Calculated properties

- BaGe3 (I4/mmm): DFT-PBEsol unit cell dimension a 7.684 Å, unit cell dimension c 12.73 Å [experimental value: a = 7.826, c = 12.795 Å (293 K, synchrotron powder XRD)]
- monoclinic Zn2Si2PAs3 (C2), Sn at the Si position (SnSi), 1 out of 12: DFT-HSE06 calculated largest eigenvalue gap in the neighborhood of the Fermi level 1.802 eV, calculated highest occupied to lowest unoccupied eigenvalue gap 1.802 eV
- monoclinic Al3GaIn4P8 (Cm): DD-r2SCANH calculated largest eigenvalue gap in the neighborhood of the Fermi level 2.208 eV, calculated highest occupied to lowest unoccupied eigenvalue gap 2.208 eV
- Cd2MgCl6, neutral Cl vacancy (VCl) (next to 1 Cd and 2 Mg) in a sheet, relative to the pure elements, supercell of 27 atoms: DFT-r2SCAN ΔE_f 3.9 eV
- Rb5RhSeO2 (P4/mmm): DFT-HSE06 calculated largest eigenvalue gap in the neighborhood of the Fermi level 2.660 eV, calculated highest occupied to lowest unoccupied eigenvalue gap 2.660 eV, largest on-site spin moment 1.469 μB
- monoclinic Ga2ZnCu2S5 (Cm): DFT-r2SCAN ΔH_f -0.8 eV atom⁻¹
- trigonal Hf2Sc7 (P-31m), Y at the Sc position (YSc) (next to 2 Hf and 10 Sc), dopant: Y, 14.3%: SCAN+rVV10 density of states N(E) averaged over approximately E_F ± 0.4 eV 1.491 states/eV per atom
- Na3Ag2AuC6 (C2/m): r2SCAN+rVV10 electron band mass 0.31 m_0
- Fe4ZnGa (C2/m), (110) surface, 10.5 Å film: DFT-PBEsol (remark: doubtful: the result may have an error that comes from the set-up or the analysis) largest on-site spin moment 2.551 μB
- (010) monoclinic SnNiCuAg surface (P21/m), film thickness 4.3 Å: DFT-r2SCAN surface energy σ 1.0 J/m^2
- (110) tetragonal CuW4Ta5 surface (P4/mmm), film thickness 9.1 Å: r2SCAN+SOC surface energy σ 2.9 J/m^2
- rhombohedral AlIn3Zn2O8 (R-3m), Cd at the In position (CdIn), 1 out of 6: DFT-r2SCAN total magnetic moment per cell 1 μB, largest on-site spin moment 0.162 μB